DFT results

Crystal & Space group & Case & Theory & Remark & Calculated lowest direct bandgap [eV] & measured \\
\hline
Sb2Se3 & P2_1/c, no. 14 & - & HSE06+D3(BJ) & - & 1.413 & Sb2Se3 (phase not stated): smallest direct gap 1.17 eV (polycrystal, stoichiometric) \\
Tl2Cu2SnSe4 & Fmm2, no. 42 & (110) surface, d_slab = 4.0 Å & HISS & - & 1.997 & - \\
FeSeS & P2_1/c, no. 14 & (010) surface, d_slab = 5.5 Å & PBEsol & doubtful: the gap is so narrow that the bands may be crossed or inverted & 0.305 & - \\
α-Mg2C3 & - & (001) surface, d_slab = 5.6 Å & AM05 & - & 0.965 & - \\
CaTlTeI & R3m, no. 160 & ultrathin sheet, 1 ML & r2SCAN+rVV10 & - & 2.958 & - \\
HgZnS2 & Pmn2_1, no. 31 & (110) surface, d_slab = 10.6 Å & HSE06 & - & 1.798 & - \\
SiC & R3m, no. 160 & ultrathin sheet, 2 ML & LDA & - & 1.979 & bulk SiC (3C, F-43m): smallest direct gap 6.0 eV (298 K) \\
InGa3AlSb5 & Cm, no. 8 & (010) surface, d_slab = 6.6 Å & r²SCAN & - & 0.526 & - \\
BaMgBiF & P4/nmm & (100) surface, 7.0 Å film & HISS+SOC & - & 0.856 & bulk BaMgBiF (LaOAgS-type (1111) tetragonal, P4/nmm): band gap 0.9 eV (powder, diffuse reflectance) \\
ScAlO3 & P2_1/m, no. 11 & (010) surface, d_slab = 8.1 Å & r2SCAN+rVV10 & - & 4.220 & - \\
Pb2Sn4S3Se3 & P2/m, no. 10 & (110) surface, d_slab = 7.2 Å & HSEsol & - & 0.964 & - \\
Cd4HgS4Se & R3m, no. 160 & (11-20) surface, d_slab = 6.2 Å & N12 & - & 1.651 & - \\